formula	symmetry	case	theory	result	experiment
CsAgF$_{3}$	I4/mcm	-	DFT-PBE	volume 19.0 Å³/atom	volume = 17.94 Å³/atom (diffraction)
LiBaGaP$_{2}$	I$\bar{4}$m2	-	DFT-PBEsol	lattice constant a 3.964 Å; lattice constant c 13.04 Å; density 4.471 g/cm³; mean distance to the nearest neighbour 2.631 Å	-
MgSbSe3	R-3	-	PBE+D3(BJ)	lattice constant a 6.645 Å; lattice constant c 20.21 Å; density 4.937 g/cm³; mean distance to the nearest neighbour 2.563 Å	-
ordered Cd$_{0.2}$Zn$_{0.8}$S	R3m	+1% uniaxial strain parallel to [0001]	PET-OMat-S (machine-learned potential)	energy relative to the unstrained cell 0.687 meV/atom; uniaxial stress, positive in tension 1.052 GPa	-